Calculated properties

crystal	space group	system	theory	remark	V/N [Å³ per atom]	observed
tetragonal NaLuSSe	I4₁md, No. 109	-	r2SCAN meta-GGA	-	22.5	-
hexagonal Pd₆Ge₂Si	P6̄, No. 174	-	r2SCAN meta-GGA	-	14.8	-
tetragonal ordered PbHf₀.₅Ti₀.₅O₃	P4mm, No. 99	uniaxially strained by -0.5% along [001]	MACE-MPA-0+D3(BJ) (machine-learned potential)	-	13.6	-
orthorhombic TaLuO₄	Cmmm, No. 65	-	WC	-	12.7	TaLuO4 (P2/c): volume 11.92 Å³/atom (diffraction)
orthorhombic SnIn₂CuAu₄	Pmm2, No. 25	P = 4 GPa	r2SCAN meta-GGA	-	19.1	-
trigonal Bi₂Sr₂Se₅	P3̄m1, No. 164	-	DFT-LDA	-	28.1	-
tetragonal BiLiSe₂	P4mm, No. 99	-	DFT (PBE)	-	25.7	-
α-Sn2P2O7	P21/c	-	DFT-LDA	-	14.4	Sn2P2O7 (P-1): volume 15.01 Å³/atom (93 K, diffraction)
rhombohedral ordered Cd₀.₅Zn₀.₅SnO₃	R3, No. 146	-	PET-OMAD-S (machine-learned potential)	-	12.2	-
rhombohedral MnBr₂	R3̄m, No. 166	-	rev-vdW-DF2	not the ground state	26.5	-
trigonal SnHf₃S₈	P3̄m1, No. 164	-	SevenNet-l3i5+D3(BJ) (machine-learned potential)	-	21.8	-
monoclinic Zn₂As₂O₇	C2/m, No. 12	+1% (100) biaxial strain	PET-OMat-S+D3(BJ) (machine-learned potential)	-	12.3	unstrained Zn2As2O7 (C2/c): volume 12.13 Å³/atom (240 K, diffraction)
rhombohedral AgNaClBr	R3m, No. 160	-	PET-OMat-S (machine-learned potential)	-	24.4	-
monoclinic Ga₂InScO₆	Cm, No. 8	-	SevenNet-0+D3(BJ) (machine-learned potential)	-	12.2	-
rock salt CdTe	-	+0.5% (001) biaxial strain	DFT (PBEsol)	-	27.0	unstrained CdTe (F-43m): volume 34.01 Å³/atom (diffraction)
Ga4PAs2Sb	I-42m	-	r2SCAN meta-GGA	-	23.5	-